Simulation summary

In2Ga2SSe3 in P3m1, Zn substituting for Ga (site 2 of 2), 1 in 8 | HSE | calculated highest occupied to lowest unoccupied eigenvalue gap: 0.000 eV
Cd2Mn3Te5 in R3m, No. 160 | PET-OMat-S (machine-learned potential) (remark: not the ground state) | G_H: 11.64 GPa | isotropic Young's modulus in the Voigt–Reuss–Hill (VRH) scheme: 31.46 GPa
rutile-type ZrO2(001) surface, 8.1 Å film | r²SCAN | surface formation energy: 2.1 J m-2 [expt.: ZrO2 (amorphous): mean surface energy 0.7 J/m² (surface enthalpy, derived from calorimetric data)]
Si3Ge2Sn in Imm2, No. 44, Vac_Ge (q = 0) center (next to 4 Si), 30-atom cell | r²SCAN | calculated highest occupied to lowest unoccupied eigenvalue gap: 0.000 eV
CaAlAs(11-20) surface in P3m1, No. 156, 7.9 Å film | r²SCAN | ionisation energy: 3.3 eV
SnGeSiN4 in P2_1/m, No. 11 | r²SCAN0 | calculated widest band gap in the vicinity of the Fermi level: 4.245 eV | calculated highest occupied to lowest unoccupied eigenvalue gap: 4.245 eV
cubic SrTiO3 in Pm-3m, No. 221, vanadium at the titanium position, 25% V | PW91+U | calculated widest band gap in the vicinity of the Fermi level: 1.270 eV | calculated highest occupied to lowest unoccupied eigenvalue gap: 0.000 eV [expt.: undoped SrTiO3 (perovskite, Pm-3m): band gap 3.1 eV (indirect)]
Hf4ZrTiN4 in Pm, No. 6 | GGA-PBEsol | density of states N(E) averaged over approximately E_F ± 0.4 eV: 0.453 states/eV per atom | formation energy referenced to the P2/m phases of Hf2ZrN2 and Hf2TiN2: 12.45 meV/atom
Si-III(001) surface, 10.0 Å film, hydrogen-capped | PBE+rVV10L (remark: doubtful: it includes the strain energy of another functional's geometry) | surface energy referenced to the bulk and molecular H2: 0.237 J m-2
Fe2Co3Ni3 in Fmmm, No. 69 | GGA-PBE | density of states N(E) averaged over approximately E_F ± 0.4 eV: 0.884 states/eV per atom | spin polarization near E_F: -45.43 % | largest on-site spin moment: 2.657 μ_B
ordered W0.875Mo0.125 in C2/m, No. 12, Zr_W center (site 3 of 4), 1 in 21 | GGA-PBEsol | density of states N(E) averaged over approximately E_F ± 0.4 eV: 0.469 states/eV per atom
chalcopyrite CuInTe2(110) surface, 6.5 Å film | LDA | ionisation energy: 5.0 eV
Mg2SO in P4/mmm, (110) surface, 19.4 Å film | PBE+D3(BJ) (remark: doubtful: it includes the strain energy of another functional's geometry) | surface formation energy: 0.2 J m-2
tsumoite (BiTe), P_Te center (site 2 of 3), 1 in 18 | r²SCAN+rVV10 (remark: doubtful: the moment doesn't fit the electron count, so bands are partly filled on this k-mesh) | net spin magnetization integrated over the cell: 0.554 μ_B | largest on-site spin moment: 0.052 μ_B
Ag2SbPS6 in Cm, No. 8 | MS2 | m_e*: 0.76 m_0
Fe2PtNi in Cmmm, neutral Ni vacancy, 32-atom cell, from the pure elements | MACE-MPA-0 (machine-learned potential) | ΔE_f: 1.6 eV
ordered Sn0.3125Ge0.6875 in Pmm2, No. 25, Vac_Sn (q = 0) center (site 1 of 3), 32-atom cell, Sn-rich | GGA-PBE (remark: doubtful: it includes the strain energy of another functional's geometry) | ΔE_f: 1.6 eV
Cd2ZnTe3 in Imm2, No. 44 | RPBE | calculated lowest direct band-gap energy E_dir: 0.736 eV
BaLaBiCl8 in C2, No. 5 | GGA-PBEsol (remark: doubtful: the cell and its end members may not have kept one structure) | formation energy referenced to the C2/m phases of BaLa2Cl8 and BaBi2Cl8: 1.491 meV/atom
MgCdSTe in R3m | SevenNet-0 (machine-learned potential) | V/N: 30 Å³ per atom
Ni2GeSi in P21/m | LDA | calculated E_g: 0.0 eV
ordered Cs0.5Na0.5Au(110) surface in P4/mmm, No. 123, 11.1 Å film | GGA-PBE | density of states N(E) averaged over approximately E_F ± 0.2 eV: 0.084 states/eV per atom
In5PAs2Sb2 in Cm, No. 8, Sb_As (q = 0) center (site 2 of 2), 30-atom cell | GGA-PBEsol | calculated highest occupied to lowest unoccupied eigenvalue gap: 0.017 eV
Bi2O2Te in I4/mmm, No. 139 | PBE+D3(BJ) | Fermi-level density of states: 0.030 states/eV per atom
BiSb3S3Te3, Sb_S (q = 0) center (next to 2 Bi and 1 Sb) in a sheet, 20-atom cell, from the pure elements | PET-OMat-S+D3(BJ) (machine-learned potential) | ΔE_f: 1.1 eV
perovskite KNiF3 in Pm-3m, No. 221, Vac_F (q = 0) center, 40-atom cell, from the pure elements | r²SCAN | ΔE_f: 5.8 eV
V5B2Si in I4/mcm, No. 140 | r²SCAN | density of states N(E) averaged over approximately E_F ± 0.4 eV: 0.400 states/eV per atom
FeSe in P4/nmm, No. 129, two-dimensional (2D) nanosheet, 3 layers | LDA (remark: doubtful) | work function φ: 4.5 eV [expt.: FeSe (P4/nmm): work function 5.05 eV (on the (001) face, by laser photoemission, on a cleaved crystal)]
BC2N(110) surface in P222_1, No. 17, 12.8 Å film | HSE06@PBE (remark: doubtful: the step to a band edge, which was taken from another method's bands, may not hold here) | ionisation energy: 6.1 eV
BiSeCl(001) surface in Pnma, No. 62, 15.0 Å film | GGA-PBEsol | surface formation energy: 0.1 J m-2
Bi2O2Se(101) surface in I4/mmm, No. 139, 3.7 Å film | r²SCAN+rVV10 | ionisation energy: 5.3 eV [expt.: Bi2O2Se (I4/mmm): ionisation energy 5.1 eV (n-type, valence band level)]
Ba3Mo2O7 in I4/mmm, No. 139, C_i (q = 0) center, 24-atom cell | GGA-PBEsol | max. displacement of host atoms: 0.180 Å